[PET-OMAD-S (machine-learned potential)] ordered Cd₀.₅Zn₀.₅Se₀.₇₅Te₀.₂₅ (space group Pm, #6): shear modulus (VRH average) = 18.65 GPa, modulus of elasticity (Hill average) = 49.97 GPa
[GGA-PBEsol] wurtzite gallium(III) antimonide (space group P6₃mc, #186): formation energy = -0.11 eV atom⁻¹; vs experimental value: GaSb (F-43m): formation enthalpy = -41.8 kJ/mol (298 K)
[GGA-PBEsol] naquite (iron monosilicide): shear modulus (VRH average) = 149.3 GPa, modulus of elasticity (Hill average) = 371.0 GPa, C11 = 417.6 GPa, C12 = 151.7 GPa, C44 = 161.3 GPa, Poisson's ratio (Hill) = 0.243; vs experimental value: shear modulus = 116.5 GPa (ultrasonic interferometry with synchrotron X-rays), Young's modulus = 310 GPa, C11 = 346.3 GPa (single crystal, 6.5 K, ultrasonic pulse-echo), C12 = 112.9 GPa (single crystal, 292.8 K, ultrasonic pulse-echo), C44 = 139.2 GPa (single crystal, 6.5 K, ultrasonic pulse-echo)
[PET-OMat-S (machine-learned potential)] zinc blende Sn₀.₅Ge₀.₅, under an applied pressure of 4.5 GPa (remark: without LO-TO splitting): highest optical phonon frequency at Γ = 244 1/cm
[PET-OMat-S (machine-learned potential)] ordered Cd₀.₂Zn₀.₈S₀.₈Te₀.₂ (space group R3m, #160): cell volume per atom = 22.9 Å³/atom
[GGA-PBEsol] Co₂PdNi₂ (space group R3̄m, #166), biaxial ε∥ = -1%, (0001) plane: lattice strain perpendicular to the (0001) planes = 0.629 %
[r²SCAN] theta-aluminum(III) oxide, sheared by +4.5% between the [010] and [100] axes: hole conductivity effective mass (directional harmonic mean) = 3.810 m_0
[PBE+D3(BJ)] ZrSSe (space group C2/m, #12): minimum first-shell coordination distance d_min of Se = 2.677 Å, maximum first-shell Se–neighbour separation r_max = 2.698 Å
[rigid-ion Morse (force field)] zinc metasilicate (space group C2/m, #12), [010] axis strained by +3%, remaining dimensions unchanged (remark: doubtful: it relaxed to a cell whose proportions differ from the given one's by over 8%): elastic strain energy = 7.634 meV/atom, uniaxial stress (tension positive) = 7.361 GPa
[GGA-PBE] rock-salt VC (space group Fm-3m): calculated density = 5.823 g cm⁻³, nearest-neighbor distance averaged over all atoms = 2.078 Å, unit-cell parameter a = 4.157 Å, average nearest-neighbor distance at the 6-coordinate V site = 2.078 Å; vs experimental value: density = 5.77 g/cm³ (face-centred cubic), a = 4.17 Å (B1)
[DFT-LDA] CoPt (space group Pm3̄m, #221): formation energy = 0.15 eV atom⁻¹; vs experimental value: CoPt (P4/mmm): formation enthalpy = -25 kJ/mol (thermochemical compilation)
[vdW-DF-cx] Cu2GaInO4 (space group P-3m1): cell volume per atom = 12.6 Å³/atom
[r²SCAN] disodium carbonate (space group P6₃/mmc, #194): CBM effective mass = 0.61 m_0
[GFN1-xTB (tight binding)] InB₃P₄ (space group P4̄3m, #215), +1.6% uniaxial deformation along [111]: cell volume per atom = 15.7 Å³/atom
[WC] Mn₃Co₃Sn₂ (space group P4̄m2, #115), biaxial ε∥ = -1.6%, (001) plane: magnetic moment = 1.44 μB/atom
[HSE] Al2GaNP2 (space group P3m1): theoretical smallest direct gap = 0.176 eV